DFT results

rhombohedral SnBaKRbI6 (R3) was studied in hybrid DFT (HSE06), where its E_f equals -1.48 eV per atom.
Within DFT (PBEsol), Zr4In2BO (P-3m1) is found to have a K_0 of 116 GPa.
Cs3RbCl4 (Cmmm) was studied in HSE06+BSE, where its E_b (lowest direct exciton) equals 1.042 eV, its first bright exciton energy E_X equals 5.085 eV and its refractive index at 589 nm including excitonic effects equals 1.704.
Within DFT (PBEsol), monoclinic SnRbCsBrCl3I2 (C2) is found to have a volume of 35.3 Å3/atom.
trigonal VNb3TaN5 (P3m1) was studied in DFT (PBEsol), where its E_f equals -1.30 eV per atom.
CsNaLi2Se2 (P4mm) was studied in mBEEF, where its volume equals 26.7 Å3/atom.
Within HSE12, BaLaZn2In2 (P-3m1) is found to have a volume of 28.9 Å3/atom.
zircon-type lutetium vanadate was studied in hybrid DFT (HSE06), where its theoretical energy gap equals 4.44 eV. In the lab, it shows a band gap of 3.76 eV (optical absorption).